Computed values

PET-OMat-S (machine-learned potential) run on FeVTa2 in P4/mmm finished: G_VRH = 65.96 GPa, aggregate Young's modulus Y (VRH) = 177.7 GPa, elastic modulus C11 = 269.7 GPa, elastic modulus C12 = 160.0 GPa, elastic modulus C13 = 145.7 GPa, elastic modulus C33 = 303.3 GPa
PET-OMat-S (machine-learned potential) run on GaAlMg2Y2La2 in P4mm, 1 + 1 superlattice finished: G_VRH = 22.30 GPa, aggregate Young's modulus Y (VRH) = 56.88 GPa, elastic modulus C11 = 88.97 GPa, elastic modulus C12 = 7.11 GPa, elastic modulus C13 = 35.91 GPa, elastic modulus C33 = 47.55 GPa
PET-OMAD-S (machine-learned potential) run on Cs2TeSeS4 in P1 finished: G_VRH = 6.33 GPa, aggregate Young's modulus Y (VRH) = 16.69 GPa, highest Gamma-point phonon wavenumber of the calculated cell = 454.2 cm^-1, Poisson's ratio from the Hill-averaged bulk and shear moduli = 0.318, longitudinal wave velocity of the polycrystalline aggregate = 2.502 km s⁻¹, transverse elastic wave velocity in the polycrystal = 1.292 km s⁻¹
MACE-MPA-0 (machine-learned potential) run on PtSnZr2 in Amm2, 1 + 1 superlattice finished: G_VRH = 40.45 GPa, aggregate Young's modulus Y (VRH) = 108.5 GPa, highest Gamma-point phonon wavenumber of the calculated cell = 202.0 cm^-1, Poisson's ratio from the Hill-averaged bulk and shear moduli = 0.341, longitudinal wave velocity of the polycrystalline aggregate = 4.175 km s⁻¹, transverse elastic wave velocity in the polycrystal = 2.051 km s⁻¹
PET-OMAD-S (machine-learned potential) run on SrCaIr2 in Pmc21 finished: G_VRH = 24.70 GPa, aggregate Young's modulus Y (VRH) = 66.17 GPa, highest Gamma-point phonon wavenumber of the calculated cell = 278.1 cm^-1, Poisson's ratio from the Hill-averaged bulk and shear moduli = 0.339, longitudinal wave velocity of the polycrystalline aggregate = 3.498 km s⁻¹, transverse elastic wave velocity in the polycrystal = 1.725 km s⁻¹
MACE-MPA-0 (machine-learned potential) run on Ba2SrMgSe4 in P2/m finished: G_VRH = 21.21 GPa, aggregate Young's modulus Y (VRH) = 54.51 GPa, highest Gamma-point phonon wavenumber of the calculated cell = 183.6 cm^-1, Poisson's ratio from the Hill-averaged bulk and shear moduli = 0.285, longitudinal wave velocity of the polycrystalline aggregate = 3.899 km s⁻¹, transverse elastic wave velocity in the polycrystal = 2.137 km s⁻¹
PET-OMAD-S (machine-learned potential) run on HfNbCSe in P-6m2 finished: G_VRH = 102.2 GPa, aggregate Young's modulus Y (VRH) = 256.0 GPa, elastic modulus C11 = 283.4 GPa, elastic modulus C12 = 97.00 GPa, elastic modulus C13 = 123.6 GPa, elastic modulus C33 = 295.3 GPa
PET-OMat-S+D3(BJ) (machine-learned potential) run on Cs6TeSe5 in P31m finished: G_VRH = 5.59 GPa, aggregate Young's modulus Y (VRH) = 14.70 GPa, elastic modulus C11 = 24.27 GPa, elastic modulus C12 = 14.80 GPa, elastic modulus C13 = 8.30 GPa, elastic modulus C33 = 14.46 GPa
PET-MAD-S 1.6 (machine-learned potential) run on AlWMoNb in P4/mmm, 1 + 1 superlattice finished: G_VRH = 78.59 GPa, aggregate Young's modulus Y (VRH) = 208.0 GPa, elastic modulus C11 = 332.7 GPa, elastic modulus C12 = 117.9 GPa, elastic modulus C13 = 145.0 GPa, elastic modulus C33 = 284.4 GPa
PET-OMat-S (machine-learned potential) run on AuNi2YLa in Amm2, 1 + 1 superlattice finished: G_VRH = 26.14 GPa, aggregate Young's modulus Y (VRH) = 70.53 GPa, highest Gamma-point phonon wavenumber of the calculated cell = 196.4 cm^-1, Poisson's ratio from the Hill-averaged bulk and shear moduli = 0.349, longitudinal wave velocity of the polycrystalline aggregate = 3.586 km s⁻¹, transverse elastic wave velocity in the polycrystal = 1.727 km s⁻¹
MACE-MPA-0 (machine-learned potential) run on Ni2ZrHfGe4 in P4mm finished: G_VRH = 70.93 GPa, aggregate Young's modulus Y (VRH) = 177.8 GPa, elastic modulus C11 = 210.7 GPa, elastic modulus C12 = 83.95 GPa, elastic modulus C13 = 93.35 GPa, elastic modulus C33 = 139.3 GPa
MACE-MPA-0 (machine-learned potential) run on Zn4SeTe3 in R3m finished: G_VRH = 21.01 GPa, aggregate Young's modulus Y (VRH) = 54.84 GPa, elastic modulus C11 = 80.92 GPa, elastic modulus C12 = 33.74 GPa, elastic modulus C13 = 26.67 GPa, elastic modulus C33 = 86.34 GPa
PET-OMat-S (machine-learned potential) run on Sn4AgCuZrHf in Pmm2, 1 + 1 superlattice finished: G_VRH = 40.69 GPa, aggregate Young's modulus Y (VRH) = 105.7 GPa, highest Gamma-point phonon wavenumber of the calculated cell = 181.8 cm^-1, Poisson's ratio from the Hill-averaged bulk and shear moduli = 0.299, longitudinal wave velocity of the polycrystalline aggregate = 3.962 km s⁻¹, transverse elastic wave velocity in the polycrystal = 2.121 km s⁻¹
PET-MAD-S 1.6 (machine-learned potential) run on ZnFrAs in P-6m2 finished: G_VRH = 19.87 GPa, aggregate Young's modulus Y (VRH) = 50.18 GPa, elastic modulus C11 = 84.83 GPa, elastic modulus C12 = 27.00 GPa, elastic modulus C13 = 10.94 GPa, elastic modulus C33 = 59.28 GPa
MACE-MPA-0 (machine-learned potential) run on In2PdNiPt2Y2 in P3m1, 1 + 1 superlattice finished: G_VRH = 36.96 GPa, aggregate Young's modulus Y (VRH) = 99.05 GPa, highest Gamma-point phonon wavenumber of the calculated cell = 162.3 cm^-1, Poisson's ratio from the Hill-averaged bulk and shear moduli = 0.340, longitudinal wave velocity of the polycrystalline aggregate = 3.920 km s⁻¹, transverse elastic wave velocity in the polycrystal = 1.930 km s⁻¹
SevenNet-0 (machine-learned potential) run on Zr8TeSe2S in Cm, 1 + 1 superlattice finished: G_VRH = 29.20 GPa, aggregate Young's modulus Y (VRH) = 80.58 GPa, highest Gamma-point phonon wavenumber of the calculated cell = 260.8 cm^-1, Poisson's ratio from the Hill-averaged bulk and shear moduli = 0.380, longitudinal wave velocity of the polycrystalline aggregate = 4.802 km s⁻¹, transverse elastic wave velocity in the polycrystal = 2.115 km s⁻¹
r²SCAN run on ordered In0.5Ga0.5P in P3m1, 1 + 1 superlattice finished: G_VRH = 42.60 GPa, aggregate Young's modulus Y (VRH) = 107.4 GPa, Poisson's ratio from the Hill-averaged bulk and shear moduli = 0.261, Vickers hardness predicted by an empirical model = 6.433 GPa, longitudinal wave velocity of the polycrystalline aggregate = 5.435 km s⁻¹, transverse elastic wave velocity in the polycrystal = 3.091 km s⁻¹
EAM (force field) run on Ti2TaWMo2Co2 in Pmm2, 1 + 1 superlattice (remark: doubtful: it relaxed to a cell whose proportions differ from the given one's by over 8%) finished: G_VRH = 65.50 GPa, aggregate Young's modulus Y (VRH) = 174.5 GPa, Poisson's ratio from the Hill-averaged bulk and shear moduli = 0.332, longitudinal wave velocity of the polycrystalline aggregate = 5.026 km s⁻¹, transverse elastic wave velocity in the polycrystal = 2.519 km s⁻¹, elastic Debye temperature θD = 337.4 K
SevenNet-0 (machine-learned potential) run on A-type Y2O3 in P-3m1 finished: G_VRH = 37.34 GPa, aggregate Young's modulus Y (VRH) = 102.9 GPa, elastic modulus C11 = 230.8 GPa, elastic modulus C12 = 137.0 GPa, elastic modulus C13 = 97.38 GPa, elastic modulus C33 = 174.3 GPa [experimental value: Y2O3 (Ia-3): Young's modulus = 179.8 GPa (polycrystal, 99.7% dense, ultrasonic); Y2O3 (cubic, Ia-3): shear modulus = 66.3 GPa]
PET-OMat-S (machine-learned potential) run on PdCu2Ta in Pmmn finished: G_VRH = 68.94 GPa, aggregate Young's modulus Y (VRH) = 182.2 GPa, highest Gamma-point phonon wavenumber of the calculated cell = 230.0 cm^-1, Poisson's ratio from the Hill-averaged bulk and shear moduli = 0.322, longitudinal wave velocity of the polycrystalline aggregate = 4.643 km s⁻¹, transverse elastic wave velocity in the polycrystal = 2.380 km s⁻¹
PET-OMat-S (machine-learned potential) run on MnCo2Ga4 in P4/mmm finished: G_VRH = 51.91 GPa, aggregate Young's modulus Y (VRH) = 134.1 GPa, elastic modulus C11 = 207.9 GPa, elastic modulus C12 = 36.20 GPa, elastic modulus C13 = 88.82 GPa, elastic modulus C33 = 128.9 GPa
GGA-PBEsol run on zinc blende Si0.5Sn0.5 finished: G_VRH = 38.34 GPa, aggregate Young's modulus Y (VRH) = 95.27 GPa, elastic modulus C11 = 98.29 GPa, elastic modulus C12 = 43.31 GPa, elastic modulus C44 = 47.92 GPa, Poisson's ratio from the Hill-averaged bulk and shear moduli = 0.242
SevenNet-0 (machine-learned potential) run on Mo2MnMgO8 in P-1, 2 + 2 superlattice (remark: not the ground state) finished: G_VRH = 34.77 GPa, aggregate Young's modulus Y (VRH) = 94.77 GPa, Poisson's ratio from the Hill-averaged bulk and shear moduli = 0.363, longitudinal wave velocity of the polycrystalline aggregate = 5.847 km s⁻¹, transverse elastic wave velocity in the polycrystal = 2.713 km s⁻¹, elastic Debye temperature θD = 400.8 K
PET-OMat-S (machine-learned potential) run on Sc2MnFeCoAl in P2/m, 2 + 2 superlattice finished: G_VRH = 51.32 GPa, aggregate Young's modulus Y (VRH) = 128.3 GPa, Poisson's ratio from the Hill-averaged bulk and shear moduli = 0.250, longitudinal wave velocity of the polycrystalline aggregate = 5.378 km s⁻¹, transverse elastic wave velocity in the polycrystal = 3.106 km s⁻¹, elastic Debye temperature θD = 417.1 K